DFT results

With r2SCAN+rVV10, we obtain for CO (carbon monoxide) (Pnma) an average volume per atom of 20.0 A^3/atom.
With HSE06, we obtain for Ga6Ba5O14 (Cmc2_1) a calculated smallest direct band-gap energy Eg,dir of 4.64 eV and a calculated fundamental gap including spin–orbit effects of 4.55 eV.
With r2SCAN, we obtain for K4P3(011) surface (Cmcm) (remark: perhaps lowered by a distortion) a surface energy σ of 0.33 J/m^2.
Calculations on Cs2GeCl6 (cesium hexachlorogermanate) (Fm-3m) with r2SCAN yield an average volume per atom of 30.7 A^3/atom. Experiment gives it a volume of 29.56 Å³/atom (diffraction).
With r2SCAN, we obtain for Zr3Ca2O8(100) surface (C2/m) a VBM depth below vacuum of 4.63 eV.
With r2SCAN+U+rVV10, we obtain for CaMnCl4 (I41/a) a mass per unit volume of 2.74 g cm⁻³ and an energy relative to competing phases of 34 meV per atom.
Calculations on Ca3Hf2O7 (Cmc21) with r2SCAN yield a modulus of rigidity of 79 GPa and an elastic modulus of 201 GPa.
With RPBE, we obtain for the (010) surface of Sc4ZrN5 (Immm) (remark: on (010), N next to Sc, H to N and Sc) an activation barrier Ea for dissociating gaseous NH3 on the surface, calculated with the RPBE functional of 0.29 eV, a RPBE energy barrier for NH3 dissociation from the molecularly adsorbed state of 0.68 eV and a RPBE energy of the NH3 dissociation transition state relative to the gas-phase molecule and clean surface of 0.291 eV.